Calculated properties

Crystal; Symmetry; System; Theory; Remark; Highest zone-center phonon [cm-1]; experimental value
Ruddlesden-Popper Sr2TiO4; -; at p = 15 GPa; PBEsol; without LO-TO splitting; 663; Sr2TiO4 (I4/mmm) at ambient pressure: highest zone-centre phonon = 578 cm⁻¹ (powder, Raman)
InTe; -; 2D form, isotropic in-plane strain of -1%; PBE; without LO-TO splitting; 198; -
ThRh2; P6_3/mmc; at p = 6 GPa; PET-OMat-S (machine-learned potential); without LO-TO splitting; 163; -
TaGe2; I4/mmm; in the unit cell of MoGe2; PBEsol; "doubtful: differences from other cells or methods may come from unequal k-meshes, smearings or other settings; without LO-TO splitting"; 256; -
TaMoW2; P2/m; -; PBEsol; without LO-TO splitting; 241; -
alpha-LiAlO2; -; -1% uniaxial strain parallel to [0001]; r²SCAN; without LO-TO splitting; 734; -
MoBC; P-6m2; -; PET-OMat-S (machine-learned potential); without LO-TO splitting; 1006; -
Li2InGaO4; P2/m; -; MACE-MPA-0 (machine-learned potential); without LO-TO splitting; 539; -